Simulation summary

Sn$_{5}$SiGe$_{6}$ (space group P3m1, trigonal); GGA-PBEsol; formation energy: 0.06 eV/atom
ordered Cs$_{0.25}$K$_{0.75}$AgO (space group Imm2, orthorhombic); MACE-MPA-0 (machine-learned potential); formation energy: -0.88 eV/atom
ordered In$_{0.5}$Ga$_{0.5}$S (space group P-3m1, trigonal), atomically thin sheet, 1-layer; DFT-LDA (remark: doubtful: it includes the strain energy of another functional's geometry); formation energy: -0.59 eV/atom
GeSb$_{2}$Se$_{4}$ (space group R-3m, rhombohedral); GGA-PBEsol; formation energy: -0.07 eV/atom
TiVO4 (space group I-4m2); GGA-PBE; formation energy: -2.67 eV/atom
InGaO$_{3}$ (space group R-3, rhombohedral); GGA-PBEsol (remark: doubtful: it includes the strain energy of another functional's geometry); formation energy: -1.76 eV/atom
As$_{2}$Se$_{3}$ (space group C2/m, monoclinic); PBE+D4; formation energy: -0.13 eV/atom [observed: As2Se3 (P21/c): formation enthalpy = -85.9 kJ/mol (at 298 K, by fluorine combustion calorimetry)]
Ge$_{2}$N$_{2}$O (space group Imm2, orthorhombic); PBE+D3(BJ) (remark: doubtful: it includes the strain energy of another functional's geometry); formation energy: -0.50 eV/atom
SnO$_{2}$ (space group P-3m1, trigonal); PBE+rVV10L (remark: doubtful: it includes the strain energy of another functional's geometry); formation energy: -1.61 eV/atom [observed: SnO2 (rutile, P42/mnm): formation enthalpy = -138.8 kcal/mol]
ordered In$_{0.25}$Al$_{0.75}$ (space group P6$_{3}$/mmc, hexagonal); GGA-PBE; formation energy: 0.17 eV/atom
4H-SnS2 (space group P63mc); PBE+D3(BJ); formation energy: -0.53 eV/atom [observed: SnS2 (CdI2 type, P-3m1): formation enthalpy = -148 kJ/mol]
BN (space group P-6m2, hexagonal), atomically thin sheet, 1-layer; PET-OMat-S (machine-learned potential) (remark: doubtful: it includes the strain energy of another functional's geometry); formation energy: -1.33 eV/atom
ordered Al$_{0.25}$In$_{0.75}$Sb$_{0.5}$As$_{0.5}$ (space group Cmm2, orthorhombic); GGA-PBE; formation energy: -0.20 eV/atom
B$_{2}$NP (space group R3m, rhombohedral); GGA-PBEsol; formation energy: -0.35 eV/atom
InGa$_{2}$Te$_{3}$, atomically thin sheet; PET-OMat-S+D3(BJ) (machine-learned potential); formation energy: -0.23 eV/atom
KScBr$_{4}$ (space group Cmmm, orthorhombic); GGA-PBEsol; formation energy: -1.96 eV/atom
HfTaSe3Te (space group Pm); optB86b-vdW (remark: doubtful: it includes the strain energy of another functional's geometry); formation energy: -0.91 eV/atom
ordered Cd$_{0.75}$Zn$_{0.25}$Te$_{0.5}$Se$_{0.5}$ (space group Cmm2, orthorhombic); DFT-LDA; formation energy: -0.44 eV/atom
RbAsF$_{6}$ (space group R-3, rhombohedral); LAK (remark: doubtful: it includes the strain energy of another functional's geometry); formation energy: -2.68 eV/atom
ordered BiSbSe$_{0.5}$S$_{0.5}$Te$_{2}$, atomically thin sheet; r²SCAN; formation energy: -0.25 eV/atom
K$_{4}$CdP$_{2}$ (space group R-3m, rhombohedral); r2SCAN+D3(BJ)-ATM; formation energy: -0.47 eV/atom
CrB4 (space group Pnnm); GGA-PBEsol; formation energy: -0.35 eV/atom
WSSe (space group R3m, rhombohedral), atomically thin sheet, 1-layer; GGA-PBE (remark: doubtful: it includes the strain energy of another functional's geometry); formation energy: -0.69 eV/atom
K$_{3}$AuSi$_{4}$ (space group Pmmn, orthorhombic); optB88-vdW (remark: doubtful: it includes the strain energy of another functional's geometry); formation energy: -0.18 eV/atom